Computed values

crystal; symmetry; system; functional; remark; result; measured
cuprite (Cu2O); -; (001) in-plane biaxial strain of +3%; GW (G₀W₀@LDA); -; calculated minimum direct band gap 1.168 eV; unstrained Cu2O (cuprite, Pn-3m): band gap 2.0 eV
zinc-blende CdTe; F-43m; at the lattice parameters of HgTe; PBE+D3; -; "arithmetic mean of the Voigt and Reuss shear moduli 12.88 GPa; E_VRH 34.71 GPa; c44 18.16 GPa; polycrystalline transverse sound velocity 1.527 km s⁻¹; θD from the mean sound velocity 154.6 K"; "unstrained CdTe (F-43m): shear modulus 14.2 GPa, Young's modulus 37.3 GPa, Debye temperature 162 K; unstrained CdTe (cubic, F-43m): C44 20.4 GPa; unstrained CdTe (zincblende, F-43m): transverse speed of sound 1.7 km/s (300 K)"
GaIn2N3; Cm; (010) in-plane biaxial strain of -1%; PBEsol; doubtful: the gap is so narrow that the bands may be inverted; hole effective mass (harmonic mean over directions) 0.123 m_0; -
ordered In0.5Ga0.5P; P3m1; ordered P3m1 structure with 12% unlike-atom pairs; r2SCAN; doubtful: it includes the strain energy of another functional's geometry; formation energy per atom -0.4 eV per atom; -
Ga2NP; P3m1; (0001)-plane biaxial strain: -1.5%, cell clamped out of plane; r2SCAN; -; calculated band gap 0.0 eV; -
CGeN8Si4; R3m; -; GFN1-xTB (tight binding); -; average volume per atom 9 Å3/atom; -
BiLaOS2; -; 2D form, biaxial in-plane strain ε = +2%; RPBE; -; calculated minimum direct band gap 0.947 eV; -
BO3Y; Pnma; P = 3 GPa; PBEsol; -; "cell parameter a 5.427 Å; b-axis lattice constant 4.929 Å; c-axis lattice parameter 7.694 Å; ρ 4.767 g/cm3; average nearest-neighbor distance 1.542 Å; mean bond length between the Y site and its 9 nearest neighbours 2.432 Å"; -
In3GaN4; Cc; -; SevenNet-0 (machine-learned potential); -; average volume per atom 15 Å3/atom; -
ordered Mg0.6Zn0.4O; R-3m; -; rigid-ion Morse (force field); -; B0 177 GPa; -
kesterite Ag2Se4SiZn; -; ε_[100] = -1%, uniaxial; MACE-MPA-0 (machine-learned potential); -; average volume per atom 25 Å3/atom; -
AsKO3; Fd-3m; P = 16 GPa; PBE; -; average volume per atom 12 Å3/atom; AsKO3 (P21/c) at ambient pressure: volume 17.18 Å³/atom (100 K, diffraction)